Formula	Symmetry	Case	experimental value	Functional	Remark	V/N [Å3/atom]
Ti2Co4CuRh	P4/mmm	1 + 1 superlattice	-	r²SCAN	doubtful	12.2
ordered AlAs0.5P0.5	P-6m2	1 + 1 superlattice	-	GGA-PBEsol	-	16.9
lanthanum vanadium tungsten nitride La2VWN4	P4/mmm	1 + 1 superlattice	-	GGA-PBEsol	-	13.6
intermetallic GdScCu4	Pmma	1 + 1 superlattice	-	PET-OMat-S (machine-learned potential)	-	16.9
In2Ga2P2AsSb	P-4	2 + 2 superlattice	-	GFN1-xTB (tight binding)	-	25.7
BaSr2TeSeS	P1	1 + 1 superlattice	-	GGA-PBEsol	-	32.6
TaP (tantalum phosphide)	I41md	-	-	GGA-PBEsol	-	15.5
C49 titanium disilicide	Cmcm	-	TiSi2 (Fddd): volume 14.14 Å³/atom (diffraction)	GGA-PBEsol	-	13.9
Ca4LaLuGe2N2	P4/mmm	2 + 2 superlattice	-	r²SCAN	-	21.9
Janus SnSeS	-	1 + 1 superlattice	-	r²SCAN+D3(BJ)	-	24.6
rutile TiO2	P42/mnm	-	volume 10.39 Å³/atom (diffraction)	r²SCAN	-	10.4
Sr2CeZrN4	P2/m	1 + 1 superlattice	-	GGA-PBEsol	-	15.5
HfZrAl3	Cc	2 + 2 superlattice	-	r²SCAN	-	18.2
LaCo	P63/mmc	-	-	GGA-PBEsol	-	21.5
titanium nickel germanide TiNiGe	Pnma	-	-	r²SCAN	-	13.7
Ag2O3 (silver(III) oxide)	Fdd2	-	volume 12.36 Å³/atom (diffraction)	GGA-PBEsol	-	12.3
Ag2PbSe3	Cmc21	-	-	r²SCAN	-	28.9
ordered Mo0.5W0.5N	P-6m2	1 + 1 superlattice	-	SevenNet-l3i5 (machine-learned potential)	-	10.4
barium copper oxide Ba2CuO3	Immm	-	-	GGA-PBEsol	-	16.5
zirconium tin oxide ZrSnO4	Cmmm	1 + 1 superlattice	-	r²SCAN	-	12.6
CaMgGeSiN4	I-4	1 + 1 superlattice	-	GGA-PBEsol	-	11.7
Mn2FeIr2CoAlGa	Pmm2	1 + 1 superlattice	-	HISS	-	13.8
sodium silver cadmium selenide NaAgCdSe2	P3m1	-	-	AM05	-	23.4
intermetallic TaMoCu3Ni3	P-6m2	1 + 1 superlattice	-	MACE-MPA-0 (machine-learned potential)	-	12.7